Computed values

Tl2HfS3 (P2_1/m, monoclinic) was studied in DFT-HSE06, where its calculated band-gap energy equals 1.40 eV.
Within DFT-r2SCAN, MoS2: monolayer MoS2 with 1 Mo, 1 O and 2 H added, structure 1a5fab is found to have a ΔE vs. initial structure of -0.66 eV.
Within DFT-r2SCAN, LiMgAlF6 (P312, trigonal) is found to have a calculated smallest direct band-gap energy Eg,dir of 8.77 eV.
Within RPBE, the (10-10) surface of WMoC2 (P-6m2) is found to have an adsorption energy of atomic nitrogen at the GGA-RPBE level of -1.12 eV.
C in Al30Ga18N48 was studied in VASP (PBEsol, Makov-Payne), where its depth of the thermodynamic transition level ε(+/−) equals 0.213 eV and its correlation energy U of the defect center equals -0.185 eV.
rosiaite (PbSb2O6) was studied in r2SCAN+rVV10, where its maximum eigenvalue of the hole effective-mass tensor equals 0.91 m_0, its energy separation to the next band at the valence band maximum equals 1.63 eV, its minimum energy separation to the next conduction band for states near the CBM equals 2.82 eV and its smallest energy separation to the next band among states near the valence band maximum equals 1.44 eV.
Within DFT-PBE, the (10-11) CaAl2Si2 surface (P-3m1, trigonal) is found to have a work function Φ of 3.68 eV.
ordered Ba0.5Ca0.5O (Pnma, orthorhombic) was studied in DFT-r2SCAN, where its density ρ equals 4.94 g/cm3, its energy above the convex hull of competing phases equals 59 meV/atom and its cohesive energy equals 5.38 eV/atom.
the (110) U2NiC2 surface (I4/mmm, tetragonal) was studied in RPBE, where its RPBE molecular adsorption energy of N2 equals -0.44 eV.
Within HSE06, with the vacuum from r2SCAN+rVV10, the (001) Ag2WSe4 surface (I-42m, tetragonal) is found to have an ionization energy (HSE06) of 5.65 eV and an electron affinity χ of the lowest-energy surface calculated with HSE06 of 4.14 eV.
Cd displaced from its lattice site in GaSb at −2% strain was studied in VASP (LDA), where its threshold displacement energy equals 6.67 eV, its threshold electron energy for displacement equals 270 keV, its vacancy–interstitial pair formation energy equals 2.56 eV and its recombination barrier equals 0.295 eV.
Within DFT-r2SCAN, Sr2Mo2Ni15 (R-3m, rhombohedral) is found to have a calculated band-gap energy of 0.00 eV.
Within r2SCAN+rVV10, Rb3PS4 (Pnma, orthorhombic) is found to have an atomic volume of 29.1 Å³ per atom.
Within PET-MAD, the (001) YRh2Ge2 surface (I4/mmm, tetragonal) is found to have a MLIP transition-state energy for H2 dissociation on MLIP-relaxed structures of 0.46 eV and an E_ads(dissociated H2, adjacent fragments, MLIP//MLIP) of -0.46 eV.
CuHgNb2S4 (R3m) was studied in DFT-r2SCAN, where its atomic volume equals 19.4 Å³ per atom.
Within VASP (RPBE), +2% strained Pd/Cu/Pt(111) is found to have a centre of gravity of the d band of -1.40 eV, a lowest swap energy with the first subsurface layer of 0.35 eV, an OH scaling-relation residual of 0.23 eV and an ORR overpotential η_ORR of 0.660 V.
Within DFT-r2SCAN, CsInSiF6 (F-43m, cubic) is found to have an atomic volume of 18.2 Å³ per atom.
Within VASP (HSE06), (111)-oriented silicon with a mixed monolayer (⅓ I, ⅔ CH3) under an applied strain of +1.5% is found to have an ionisation potential of 4.87 eV and an Eea of 3.81 eV.
Within DFT-r2SCAN, Si: the Si(001) surface with 1 As, 1 P and 4 H added, structure e6de13 is found to have a ΔE vs. initial structure of -0.83 eV.
Within our DFT code (r2SCAN), CuGaSe2, doped with 10^18.5 cm⁻³ Zn, grown at 750 °C with anion share 1 and copper share 1 and 10^−2 bar of hydrogen, annealed at 400 °C is found to have an acceptor level EA of 0.0408 eV.
Within DFT-r2SCAN, Ti3Ta2Ag2C3 (R3m) is found to have a calculated band-gap energy of 0.00 eV.
Within r2SCAN+rVV10, Pt2Pb3 (P-3m1, trigonal) is found to have an atomic volume of 24.0 Å³ per atom.
Within HSE06+D3, TlCuAl2Te4 (Amm2) is found to have a calculated smallest direct band-gap energy Eg,dir of 1.36 eV and a density ρ of 5.88 g/cm3.
AlB2-type ThSi2 was studied in r2SCAN+rVV10, where its atomic volume equals 20.3 Å³ per atom. In experiments on ThSi2 (P6/mmm), the volume is 19.35 Å³/atom (diffraction).
Within r2SCAN+rVV10, the (0001) Ti2Ta2Hg2C3 surface (P-3m1, trigonal) is found to have a surface energy of 1.12 J m-2.
Ca4Cu2ZnSi3 (P2_1/m, monoclinic) was studied in DFT-r2SCAN, where its E_form equals -0.44 eV/atom.
Ga11As9Te2 (P3m1, trigonal) was studied in DFT-r2SCAN, where its density ρ equals 5.31 g/cm3, its energy above the convex hull of competing phases equals 49 meV/atom and its cohesive energy equals 3.20 eV/atom.
Within DFT-r2SCAN, Mg9Rh6Pt4Al2 (I4/mmm) is found to have an atomic volume of 14.9 Å³ per atom.
Within the learned potential PET-MAD, at its own relaxed structure and not DFT's, KTh4As4Te (R-3m, rhombohedral) is found to have a MLIP-relaxed volume of 29.83 Å³ per atom, a formation energy from a machine learning potential at its own optimized geometries of -1.369 eV/atom and a MLIP energy above competing phases (MLIP-relaxed structures) of 167 meV/atom.
SnS grown at 280 °C (anion share 1) with Na at a doping level of 10^18.5 cm⁻³ was studied in HSE (33% exact exchange) defect energies in mass action, where its log₁₀ of the hole density in cm⁻³ equals 18.51 and its dopant chemical potential relative to saturation equals -0.0905 eV.
Within HSE06+D3, ScGaS3 (R-3m) is found to have an atomic volume of 20.9 Å³ per atom.
BaYS2 (Fd-3m, cubic) was studied in r2SCAN, for its lowest face, where its surface formation energy per unit area equals 0.52 J m-2 and its work function equals 1.71 eV.